With r2SCAN meta-GGA, we obtain for CaCu₆Si₂ (calcium copper silicide) [P4/mmm] an average DOS within approximately ±0.4 eV of the Fermi level of 0.276 states/eV per atom. Calculations on a Se substitutional on O in perovskite KTaO₃ (1 out of 24) with r2SCAN meta-GGA yield a substitution energy of 5.91 eV. With r2SCAN meta-GGA, we obtain for SrAuBi [P63/mmc] a lattice parameter along the a axis of 4.853 angstrom and a unit-cell edge length c of 8.834 angstrom. Experiment gives it a = 4.795, c = 8.677 Å (diffraction). Calculations on a free-standing 2D crystal of Hf₂TiS₅Se [Cm] (number of layers: 2) with HISS yield an E_vac − E_CBM of 5.24 eV. Calculations on PdAuSb4 [P4/mmm] with GGA-PBEsol yield a lattice parameter along the a axis of 4.670 angstrom, a unit-cell edge length c of 6.750 angstrom, a density ρ of 8.915 g/cc, a nearest-neighbor distance averaged over all atoms of 2.859 angstrom and an average distance d_avg from Au to the 8 nearest atoms of 2.915 angstrom. Calculations on the Co-Pd-Ni compound CoPdNi [C2/m] with GGA-PBEsol yield a longitudinal acoustic velocity (polycrystalline average) of 5.750 km s⁻¹, a transverse sound velocity vt of the polycrystalline aggregate of 3.017 km s⁻¹ and a θD^el of 439.3 K. With r2SCAN meta-GGA, we obtain for the Ru-Rh-Al compound Ru₂RhAl₃ [P3̄m1] a lattice parameter along the a axis of 4.214 angstrom and a unit-cell edge length c of 5.156 angstrom. Calculations on a (010) slab of InSb₃Se₆ [P2₁/m] (thickness t = 6.1 Å) with MACE-MPA-0 (machine-learned potential) yield an E_surf of 0.29 J/m^2.